Calculations on In2GaAlSb4 (space group Pm) with PET-OMAD-S (machine-learned potential) yield a formation energy of -0.09 eV/atom.

With PBEsol, we obtain for Ag6Cl5I (space group Cmmm) a formation energy of -0.39 eV/atom.

Calculations on BInN2 (space group #160) with SevenNet-l3i5 (machine-learned potential) yield a formation energy of 0.11 eV/atom.

Calculations on HfSi4Ti (space group #22) with r2SCAN (remark: doubtful: it includes the strain energy of another functional's geometry) yield a formation energy of -0.47 eV/atom.

Calculations on SnSiGe2 (space group R3m) with LAK yield a formation energy of 0.12 eV/atom.

With LDA, we obtain for lead metagermanate (space group #8) a formation energy of -1.57 eV/atom.

Calculations on Al6As2P3Sb (space group #8) with r²SCAN+D3(BJ) (remark: doubtful: it includes the strain energy of another functional's geometry) yield a formation energy of -0.56 eV/atom.

With vdW-DF-C09, we obtain for AlCu2GaO4 (space group #149) (remark: doubtful: it includes the strain energy of another functional's geometry) a formation energy of -1.84 eV/atom.

With r²SCAN+D3(BJ)-ATM, we obtain for AlAsGaIn2P3 (space group #8) a formation energy of -0.47 eV/atom.

With PET-MAD-S 1.6 (machine-learned potential), we obtain for TaHfPt2Te8 (space group P2/m) (remark: doubtful: it relaxed to a cell whose proportions differ from the given one's by over 8%) a formation energy of -0.47 eV/atom.

With PBEsol, we obtain for Cu3In2Ni3 (space group #25) a formation energy of -0.07 eV/atom.

Calculations on Bh CoPt (space group #187) with LAK (remark: doubtful: it includes the strain energy of another functional's geometry) yield a formation energy of -0.08 eV/atom. When CoPt (P4/mmm) is measured, the formation enthalpy is -26.8 kJ/mol (ordered).

With SevenNet-l3i5 (machine-learned potential), we obtain for AsCTi4 (space group #119) a formation energy of -0.39 eV/atom.

With PBEsol, we obtain for O4SnZn3 (space group #156) a formation energy of -1.32 eV/atom.

With PW91, we obtain for vanadium(II) selenide (space group #194) (remark: doubtful: it includes the strain energy of another functional's geometry) a formation energy of -0.47 eV/atom.

Calculations on GdPt2 (space group Fd-3m) with PET-OMat-S (machine-learned potential) yield a formation energy of -1.11 eV/atom. When it is measured, the formation enthalpy is -299.9 kJ/mol, or -1.036 eV/atom (powder, direct synthesis calorimetry).

With PBEsol, we obtain for Sc2Ti2O7 (space group C2/m) a formation energy of -3.34 eV/atom.

With LDA, we obtain for Li8NbO6 (space group #148) (remark: doubtful: it includes the strain energy of another functional's geometry) a formation energy of -2.24 eV/atom.

Calculations on Pt2Se6V (space group #164) with rev-vdW-DF2 yield a formation energy of -0.45 eV/atom.

With PBE, we obtain for Al2CoRh (space group #123) a formation energy of -0.81 eV/atom.

Calculations on Al4As2PSb (space group #25) with PET-OMat-S (machine-learned potential) yield a formation energy of -0.41 eV/atom.

Calculations on CsF9K2Mn3 (space group #194) with PBE+U yield a formation energy of -3.00 eV/atom.

With PET-OMat-S (machine-learned potential), we obtain for AlCa2NbS6 (space group #146) a formation energy of -1.35 eV/atom.

Calculations on InGa5As6 (space group R3) with SevenNet-0 (machine-learned potential) yield a formation energy of -0.32 eV/atom.